| Compound | Space group | Case | Theory | Remark | Result | experimental value |
|---|---|---|---|---|---|---|
| rutile GeO2 | P42/mnm | -1% biaxial strain in the (001) plane | PBE+D3(BJ)-ATM | without LO-TO splitting | maximum zone-center phonon frequency (no LO-TO splitting) 823 cm^-1 | unstrained GeO2 (rutile-type, P42/mnm): highest zone-centre phonon = 873 cm⁻¹ (300 K, micro-Raman spectroscopy) |
| Fe6AgSn4 | R-3m | - | PBEsol | - | density of states within about 0.4 eV of the Fermi energy 0.685 states/eV per atom; electron spin polarization in an energy window around EF -33.52 %; maximum spin magnetic moment on a single atom 2.140 Bohr magnetons | - |
| SrZrO3 | Imma | +1.2% shear strain between [010] and [001] | PET-OMat-S (machine-learned potential) | - | E_strained − E_unstrained 0.484 meV atom⁻¹; tangential stress 0.918 GPa | - |
| ordered Ga0.75Al0.125In0.125P | Pm | - | CHGNet 0.3.0+D3(BJ) (machine-learned potential) | - | average volume per atom 20.7 Å³/atom | - |
| AgRu3 | Pm-3m | - | PBEsol | - | lowest zone-centre optic mode frequency (negative when imaginary) 96.69 cm^-1 | - |
| Rb3Na2Br5 | I4/mmm | at 6 GPa | PBE | - | unit cell dimension a 4.374 Å; c 30.52 Å; ρ 3.993 g/cm3; average nearest-neighbor distance 2.973 Å; smallest first-neighbour distance of sodium 2.812 Å; largest Na–ligand distance in the first coordination shell 3.098 Å | - |
| Ga2AlP2Sb | P3m1 | - | r2SCAN | doubtful: the gap is so narrow that the bands may be inverted | mh* (harmonic average over directions) 0.173 m₀ | - |
| BaSc2HfO6 | P4/mmm | - | r2SCAN+rVV10 | - | me* 0.63 m₀ | - |
| ordered W0.5Mo0.5SSe | Pm | - | r2SCAN+D3(BJ) | doubtful | me* 0.63 m₀ | - |
| BiSb3Se2Te4 | Cm | +2.25% uniaxial strain along [010] | PBE+D3(BJ) | - | average volume per atom 30.4 Å³/atom | - |
| Ba2TiSnO6 | Amm2 | - | r2SCAN | - | unit cell dimension a 8.081 Å; length of lattice vector b 5.798 Å; c 5.820 Å; ρ 6.543 g/cm3; average nearest-neighbor distance 2.131 Å; smallest first-neighbour distance of barium 2.822 Å | - |
| ZnSnN2 | P-6m2 | - | PET-OMAD-S (machine-learned potential) | doubtful: it includes the strain energy of another functional's geometry | enthalpy of formation 0.62 eV atom⁻¹ | - |
| TaTiGe2 | Immm | - | SCAN | doubtful: it includes the strain energy of another functional's geometry | enthalpy of formation -0.36 eV atom⁻¹ | - |
| Ge2SeTe | Pmn21 | - | GW (G0W0 from PBEsol) | - | calculated lowest direct bandgap 0.879 eV | - |
| ScInGa2O6 | P-3m1 | -1% biaxial strain in the (0001) plane | PBEsol | - | lattice strain perpendicular to the (0001) planes 1.034 % | - |
| ordered MnGa0.5Al0.5Sn | P4mm | - | r2SCAN | - | unit cell dimension a 4.230 Å; c 6.229 Å; ρ 6.614 g/cm3; average nearest-neighbor distance 2.692 Å | - |